We ran GGA-PBE on the (110) surface of Ti2CN [P4/mmm] (8.5 Å film) and found that its work function Φ is 3.46 eV.
We ran GGA-PBEsol on a (001) slab of orthorhombic CrB [Cmcm, #63] (7.2 Å slab) and found that its work function Φ is 4.83 eV. In experiments on CrB (Cmcm), the work function is 3.03 eV (298 K).
We ran GGA-PBEsol on zinc incorporated on the indium sublattice (ZnIn) (site 2 of 4) in trigonal AlGa3In4N8 [P3m1, #156] (1-in-12 replacement) and found that its ΔE_sub is 0.76 eV.
We ran r²SCAN+SOC on a (11-20) slab of trigonal AlGaIn2P4 [P3m1, #156] (8.1 Å slab) (remark: doubtful: it includes the strain energy of another functional's geometry) and found that its surface formation energy is 0.67 J m-2.
We ran GGA-PBEsol on a (001) slab of neighborite (MgNaF3) (10.7 Å slab) and found that its electron affinity (EA) is 2.10 eV.
When MgCuSn [F-43m] is calculated with DFT-LDA (remark: doubtful: it includes the strain energy of another functional's geometry), the heat of formation is -0.22 eV per atom.
We ran GGA-PBE on Al6SiGe [P-6m2] and found that its DOS near EF (about ±0.4 eV) is 0.445 states/eV per atom, its highest Gamma-point phonon wavenumber of the calculated cell is 314.4 cm-1 and its Al3Ge–Al3Si mixing energy (P63/mmc endmembers as reference) is 4.399 meV/atom.
When a 2D sheet of hexagonal InTe [P6_3/mmc, #194] (2 monolayers) is calculated with HSE06@PBE, the theoretical lowest direct band-gap energy E_dir is 1.625 eV. Experimentally, InTe (P63/mmc) has a band gap of 2.1 eV (film, 1 layer, scanning tunnelling spectroscopy).
We ran GGA-PBEsol on vanadium incorporated on the tungsten sublattice (site 2 of 2) in orthorhombic MoW3O12 [Pmm2, #25] (1-in-6 replacement) (remark: doubtful) and found that its ΔE_sub is 1.96 eV.
When SnGeSSe3 [Pm] is calculated with PET-MAD-S 1.6+D3(BJ) (machine-learned potential) (remark: without LO-TO splitting), the top zone-centre optical mode is 320 cm-1.
When thortveitite-type In2Ge2O7 [C2/m, #12] is calculated with PBEsol+D3(BJ), the volume per atom is 13.0 Å3/atom. As measured, In2Ge2O7 (C2/m) has a volume of 12.73 Å³/atom (300 K, diffraction).
We ran MACE-MPA-0+D3(BJ) (machine-learned potential) on monoclinic Al2GaIn2P5 [Cm, #8] and found that its volume per atom is 22.4 Å3/atom.
When a (110) slab of tetragonal GaAgS2 (4.1 Å slab) is calculated with GGA-PBE, the mean distance to the closest neighbouring atom is 2.285 Å, the film thickness t from the outermost nuclear positions is 3.134 Å and the shortest nearest-neighbor distance is 2.220 Å.
We ran HSE on a (100) slab of tetragonal TiZrO4 [I-4m2, #119] (3.9 Å slab) and found that its theoretical lowest direct band-gap energy E_dir is 5.620 eV. Experimentally, bulk TiZrO4 (alloy, Pbcn) has a band gap of 3.65 eV (diffuse reflectance at room temperature).
When monoclinic Al3GaPSb3 [Pm, #6] is calculated with GGA-PBEsol, the me* is 0.22 m_0.
When the (100) surface of ZnSnO3 [C2/m] (19.0 Å film) is calculated with GGA-PBE, the surface formation energy is 0.60 J m-2.
When monoclinic Ge2SeTe [Cm, #8] is calculated with GGA-PBEsol, the theoretical lowest direct band-gap energy E_dir is 0.412 eV.
When a (11-20) slab of trigonal Cd2SeTe [P3m1, #156] (6.7 Å slab) is calculated with TPSS, the E_vac − E_VBM is 5.63 eV.
When a (11-20) slab of rhombohedral AlBAs2 [R3m, #160] (7.4 Å slab) is calculated with GGA-PBE, the electron affinity (EA) is 4.39 eV.
When a (110) slab of orthorhombic SnSiO4 [C222_1, #20] (15.4 Å slab) is calculated with r²SCAN, the E_vac − E_VBM is 8.67 eV.
When Pb4SnS2Te3 [R-3m] is calculated with r²SCAN, the me* is 0.21 m_0.
When trigonal AlGaInSb3 [P3m1, #156] (with +1% equibiaxial strain parallel to (0001) in the ordered crystal's frame) is calculated with GGA-PBE, the lattice parameter a is 4.548 Å and the lattice parameter c is 10.96 Å.
When phosphorus incorporated on the germanium sublattice (PGe) in trigonal GeSi5 [P-3m1, #164] (1-in-8 replacement) is calculated with r²SCANh, the theoretical maximum gap around the Fermi energy is 0.489 eV and the theoretical HOMO-LUMO energy gap ΔEHL is 0.000 eV.
When a (010) slab of orthorhombic PtCoGeSi [Pmc2_1, #26] (6.0 Å slab) is calculated with r²SCAN, the work function Φ is 4.60 eV.